Simulation summary

GaAl3Sb2As2 [Amm2]
functional: DFT-PBEsol
empirically predicted hardness HV: 5.095 GPa
aggregate compressional wave velocity VP: 4.931 km/s
aggregate shear-wave velocity VS: 2.782 km/s
θD from elastic constants: 311.4 K

FeB-type titanium monosilicide
functional: DFT (LDA)
lattice constant a: 6.407 Å
b-axis length: 3.597 Å
c lattice constant: 4.931 Å
experiment: a = 6.55, b = 3.64, c = 4.99 Å (published cell of synthetic TiSi, on the paper's own axes)

ordered GaTe0.5Se0.5 [#164], sheet, 1L nanosheet
functional: PBE+D3(BJ)
nearest-neighbor distance averaged over all atoms: 2.514 Å
vertical distance between the top and bottom atoms: 4.908 Å
lattice constant a: 3.930 Å

ordered Ge1.5Si1.5N4 [#166], point defect Al_Si (4-fold site), substitution level 1/6
functional: DFT-PBE
lattice constant a: 5.719 Å
c lattice constant: 14.07 Å
average nearest-neighbor distance at the 4-coordinate dopant site: 1.891 Å
per-atom volume change ΔV/V0: 1.759 %